At the MACE-MPA-0 (machine-learned potential) level, CrMn3Ni2 (Amm2) shows a VRH shear modulus G of 38.95 GPa, an E_VRH of 101.0 GPa, a maximum phonon frequency at Γ (simulation cell) of 217.1 cm-1, a Poisson's ratio ν_H in the Hill approximation of 0.296, a longitudinal wave speed c_L in a polycrystal of 4.091 km s⁻¹ and a polycrystalline shear wave velocity of 2.201 km s⁻¹.
At the r2SCAN level, Rb2Li2SeTe (P4mm, no. 99) shows a VRH shear modulus G of 11.87 GPa, an E_VRH of 30.09 GPa, an elastic stiffness coefficient c11 of 41.70 GPa, an elastic stiffness coefficient c12 of 9.93 GPa, an elastic stiffness coefficient c13 of 14.39 GPa and an elastic stiffness coefficient c33 of 33.81 GPa.
At the PET-OMat-S (machine-learned potential) level, LaAgMo2O8 (I-4, no. 82) shows a VRH shear modulus G of 22.34 GPa, an E_VRH of 60.59 GPa, an elastic stiffness coefficient c11 of 106.5 GPa, an elastic stiffness coefficient c12 of 58.90 GPa, an elastic stiffness coefficient c13 of 50.75 GPa and an elastic stiffness coefficient c33 of 98.58 GPa.
At the PET-MAD-S 1.6 (machine-learned potential) level, Ba8CaSe3Te6 (P31m) shows a VRH shear modulus G of 20.19 GPa, an E_VRH of 50.54 GPa, a maximum phonon frequency at Γ (simulation cell) of 161.9 cm-1, an E_mix (ref. Ca3SeTe2 and Ba3SeTe2, both P-3m1) of 15.93 meV/atom, a Poisson's ratio ν_H in the Hill approximation of 0.251 and a longitudinal wave speed c_L in a polycrystal of 3.501 km s⁻¹.
At the MACE-MPA-0 (machine-learned potential) level, MgGa2SeSTe2 (P1, no. 1) shows a VRH shear modulus G of 16.75 GPa, an E_VRH of 42.71 GPa, a maximum phonon frequency at Γ (simulation cell) of 300.0 cm-1, an E_mix (ref. MgGa2Se2Te2 and MgGa2S2Te2, both P1) of -0.096 meV/atom, a Poisson's ratio ν_H in the Hill approximation of 0.275 and a longitudinal wave speed c_L in a polycrystal of 3.533 km s⁻¹.
In experiments on BaZrO3 (Pm-3m), the shear modulus is 103 GPa, the Young's modulus is 243 GPa and the Poisson's ratio is 0.237 (polycrystal, 96% dense, 298 K). According to PBEsol, BaZrO3 (I4/mcm, no. 140) (remark: doubtful: two programs disagree under PBEsol) has a VRH shear modulus G of 78.66 GPa, an E_VRH of 202.2 GPa, an elastic stiffness coefficient c44 of 54.27 GPa, a Poisson's ratio ν_H in the Hill approximation of 0.285, a longitudinal wave speed c_L in a polycrystal of 6.448 km s⁻¹ and a polycrystalline shear wave velocity of 3.535 km s⁻¹.
At the PET-OMAD-S (machine-learned potential) level, HfTa2WSi2 (Fmm2) shows a VRH shear modulus G of 90.78 GPa, an E_VRH of 235.0 GPa, a Poisson's ratio ν_H in the Hill approximation of 0.294, a longitudinal wave speed c_L in a polycrystal of 4.788 km s⁻¹, a polycrystalline shear wave velocity of 2.586 km s⁻¹ and a Debye temperature Θ_D from the average sound velocity of 341.7 K.
According to PET-OMat-S (machine-learned potential), Pd5Sn (Cmme, no. 67) has a VRH shear modulus G of 42.23 GPa, an E_VRH of 116.0 GPa, a Poisson's ratio ν_H in the Hill approximation of 0.373, a longitudinal wave speed c_L in a polycrystal of 4.309 km s⁻¹, a polycrystalline shear wave velocity of 1.939 km s⁻¹ and a Debye temperature Θ_D from the average sound velocity of 258.2 K.
According to MACE-MPA-0 (machine-learned potential), SnSi6Ge5 (P1, no. 1) has a VRH shear modulus G of 30.88 GPa, an E_VRH of 77.22 GPa, a maximum phonon frequency at Γ (simulation cell) of 366.1 cm-1, a Poisson's ratio ν_H in the Hill approximation of 0.250, an empirical-model Hv of 4.663 GPa and a longitudinal wave speed c_L in a polycrystal of 4.606 km s⁻¹.
At the PET-OMAD-S (machine-learned potential) level, ZrPtZn (P-62m, no. 189) shows a VRH shear modulus G of 56.58 GPa, an E_VRH of 151.0 GPa, an elastic stiffness coefficient c11 of 236.7 GPa, an elastic stiffness coefficient c12 of 116.8 GPa, an elastic stiffness coefficient c13 of 125.3 GPa and an elastic stiffness coefficient c33 of 172.4 GPa.
At the PET-OMAD-S (machine-learned potential) level, Y2LuAu5 (Amm2, no. 38) shows a VRH shear modulus G of 34.84 GPa, an E_VRH of 93.51 GPa, a maximum phonon frequency at Γ (simulation cell) of 161.7 cm-1, a Poisson's ratio ν_H in the Hill approximation of 0.342, a longitudinal wave speed c_L in a polycrystal of 3.324 km s⁻¹ and a polycrystalline shear wave velocity of 1.629 km s⁻¹.
At the GFN1-xTB (tight binding) level, Ga5AlP4As2 (Pm, no. 6) shows a VRH shear modulus G of 32.80 GPa, an E_VRH of 84.30 GPa, a Poisson's ratio ν_H in the Hill approximation of 0.285 and an empirical-model Hv of 4.952 GPa.
According to PET-MAD-S 1.6 (machine-learned potential), Ca2Cu3Al (P63/mmc) has a VRH shear modulus G of 26.31 GPa, an E_VRH of 68.62 GPa, an elastic stiffness coefficient c11 of 91.86 GPa, an elastic stiffness coefficient c12 of 37.09 GPa, an elastic stiffness coefficient c13 of 37.48 GPa and an elastic stiffness coefficient c33 of 121.4 GPa.
At the PET-OMat-S (machine-learned potential) level, CoPtNi3Cu2Al7 (Amm2, no. 38) shows a VRH shear modulus G of 58.79 GPa, an E_VRH of 156.0 GPa, a maximum phonon frequency at Γ (simulation cell) of 352.6 cm-1, an E_mix (ref. Co2Ni3Cu2Al7 and Pt2Ni3Cu2Al7, both Amm2) of 3.174 meV/atom, a Poisson's ratio ν_H in the Hill approximation of 0.327 and a longitudinal wave speed c_L in a polycrystal of 5.735 km s⁻¹.
According to SevenNet-l3i5 (machine-learned potential), Fe5Co3PdNi (P4mm) has a VRH shear modulus G of 64.77 GPa, an E_VRH of 170.5 GPa, an elastic stiffness coefficient c11 of 217.2 GPa, an elastic stiffness coefficient c12 of 94.44 GPa, an elastic stiffness coefficient c13 of 145.8 GPa and an elastic stiffness coefficient c33 of 186.0 GPa.
At the PBEsol level, CsCuO (I4/mmm, no. 139) shows a VRH shear modulus G of 9.08 GPa, an E_VRH of 24.51 GPa, an elastic stiffness coefficient c11 of 43.59 GPa, an elastic stiffness coefficient c12 of 19.86 GPa, an elastic stiffness coefficient c13 of 16.59 GPa and an elastic stiffness coefficient c33 of 51.42 GPa.